{"formula": "AsNbPTa", "sg": "Imm2", "case": "under biaxial strain of +1% in the (100) plane, other dimensions fixed", "xc": "PBEsol", "strain energy [meV per atom]": 4.354, "mean in-plane stress σ∥ (positive = tensile) [GPa]": 4.142}
{"formula": "CuAu-ordered In0.5Ga0.5Sb", "sg": "P-4m2", "xc": "PBE", "remark": "without LO-TO splitting", "ω_max(Γ) [cm-1]": 188}
{"formula": "LaLuO3", "sg": "P3m1", "case": "cell parameters taken from LaScO3", "experimental value": "LaLuO3 (Pnma): optical gap = 5.6 eV (at an unstated temperature, on a single crystal)", "xc": "rSCAN", "calculated electronic band gap [eV]": 4.57}
{"formula": "SiC", "sg": "P3m1", "experimental value": "SiC (3C, F-43m): smallest direct gap = 6.0 eV (298 K)", "xc": "HSE06@PBE", "calculated direct band gap [eV]": 3.918}
{"formula": "normal spinel Ga2MnO4", "xc": "MACE-MPA-0 (machine-learned potential)", "remark": "without LO-TO splitting", "ω_max(Γ) [cm-1]": 651}
{"formula": "MnNbSi", "sg": "P-62m", "xc": "PBE", "heat of formation [eV/atom]": -0.58}
{"formula": "AlAsInN3", "sg": "P21", "xc": "HSE06", "calculated electronic band gap [eV]": 2.13}
{"formula": "O3Y2", "sg": "R-3c", "case": "-1.6% (11-20) biaxial strain", "experimental value": "unstrained O3Y2 (cubic, Ia-3): band gap = 5.6 eV", "xc": "PBE0@PBE", "calculated direct band gap [eV]": 6.912}
{"formula": "wurtzite TeZn", "experimental value": "TeZn (P63mc): band gap = 2.3 eV (nanostructure, micro-photoluminescence of single nanowires at room temperature)", "xc": "GW (G₀W₀@PBE)", "calculated electronic band gap [eV]": 2.27}
{"formula": "Cu3Pd3Sn2", "sg": "R3m", "xc": "PBEsol", "DOS within ~0.2 eV of EF [states/eV per atom]": 0.344}
{"formula": "ordered PbTe0.5S0.5", "sg": "R-3m", "xc": "GW (G₀W₀@LDA)", "calculated electronic band gap [eV]": 0.71}
{"formula": "Ba3Al2SnO8", "sg": "Cm", "xc": "PBEsol", "calculated direct band gap [eV]": 2.104}
{"formula": "α-Si2Sr", "xc": "PBEsol", "lowest optical-branch frequency at the BZ center (negative for an imaginary mode) [cm-1]": 62.38}
{"formula": "AgAs2CaCo", "sg": "I-4m2", "case": "under biaxial strain of -1.5% in the (001) plane, other dimensions fixed", "xc": "PBE", "DOS within ~0.4 eV of EF [states/eV per atom]": 0.669, "highest spin moment of any atom [μB]": 1.200, "strain energy [meV per atom]": 4.294, "mean in-plane stress σ∥ (positive = tensile) [GPa]": -2.492}
{"formula": "NbSi5TaW2", "sg": "Cm", "xc": "r2SCAN", "heat of formation [eV/atom]": -0.23}
{"formula": "CaPSY", "sg": "P4/mmm", "case": "-1.6% (100) biaxial strain", "xc": "PBEsol", "DOS within ~0.2 eV of EF [states/eV per atom]": 0.037, "strain energy [meV per atom]": 5.980, "mean in-plane stress σ∥ (positive = tensile) [GPa]": -2.603}
{"formula": "LaMn2Si2", "sg": "I4/mmm", "case": "under biaxial strain of +3% in the (001) plane, other dimensions fixed", "experimental value": "unstrained LaMn2Si2 (I4/mmm): ordered moment = 2.74 μB (for Mn, 4.2 K, neutron powder diffraction)", "xc": "revPBE", "DOS within ~0.2 eV of EF [states/eV per atom]": 0.614, "spin polarisation of the electronic states near the Fermi level [%]": -24.20, "highest spin moment of any atom [μB]": 1.971}
{"formula": "O5Ta2", "sg": "Pmmn", "case": "-1.5% (010) biaxial strain", "xc": "PBEsol", "harmonic mean of the directional hole effective masses [mₑ]": 2.062}
{"formula": "Al2GaInO6", "sg": "R3", "case": "under 6 GPa pressure", "xc": "WC", "mean atomic volume [Å³/atom]": 9.7}
{"formula": "As7Ga3In4", "sg": "R3m", "xc": "MACE-MPA-0 (machine-learned potential)", "mean atomic volume [Å³/atom]": 27.2}
{"formula": "Mn3O9RbTa", "sg": "P-6c2", "xc": "PBE+U", "lattice parameter a [Å]": 7.441, "lattice parameter c [Å]": 10.09}
{"formula": "NiCu2Al", "sg": "Cmmm", "case": "-3% biaxial strain in the (010) plane", "xc": "PBE", "mean atomic volume [Å³/atom]": 12.1}
{"formula": "CdLi2Sn", "sg": "Fm-3m", "xc": "revPBE", "mean atomic volume [Å³/atom]": 19.8}
{"formula": "Ba6GaN5", "sg": "P63/mcm", "xc": "PBEsol+D3", "remark": "doubtful: it includes the strain energy of another functional's geometry", "heat of formation [eV/atom]": -0.83}